Simulation summary

1. PtSbAs (space group Pnma), (101) surface: LDA work function 4.87 eV
2. LiInSiTe4 (space group P2221): r2SCAN+rVV10 net moment 0.00 μB/atom
3. Zr2RuSb2 (space group F-43m): r2SCAN calculated band gap 0.22 eV
4. Fe7Pd3 (space group P4/mmm): r2SCAN shear modulus 34 GPa, Young's modulus 96 GPa; vs experiment: Fe7Pd3 (alloy, Fm-3m): Young's modulus 72 GPa (295 K, vibrating reed)
5. Li2NiZnSb2 (space group I-42d), (102) surface: r2SCAN (remark: on (102), with the saddle 0.35 eV below the gas) barrier to splitting gaseous H2 in r2SCAN 0 eV
6. Ruddlesden-Popper Sr2IrO4, Va(O)^{0}: r2SCAN change of the net moment by a vacancy 0.23 μB
7. Ti4P3 (space group I-43d): r2SCAN energy of formation -1.25 eV/atom
8. NiSO4 (space group Cmcm), (111) surface: r2SCAN+U surface energy 0.71 J/m2
9. LuCoSi (space group P4/nmm), (001) surface: r2SCAN (remark: on (001), next to Lu and Si) barrier to splitting adsorbed N2 in r2SCAN 0.41 eV, energy of N2's fragments side by side in r2SCAN -2.84 eV
10. HfGe2N4 (space group P-3m1): r2SCAN energy of formation -0.67 eV/atom
11. Al2SbAs (space group Pmn21), (010) surface: r2SCAN+rVV10 surface energy 0.71 J/m2
12. Nb3WOs (space group R-3m), (10-17) surface: r2SCAN surface energy 3.01 J/m2
13. K5AgP2 (space group P63/mmc), Va(Ag)^{0}, silver-rich environment: r2SCAN defect formation energy 1.36 eV
14. Rb3SrIO6 (space group R-3c): r2SCAN density 4.48 g/cm³, energy above competing phases -17 meV/atom, cohesive energy 3.62 eV/atom
15. Ag2MgSiO4 (space group Pc): r2SCAN+rVV10 net moment 0.00 μB/atom
16. Ni3Pt2Ga10 (space group R-3m), (01-12) surface, no spin: r2SCAN work function 4.36 eV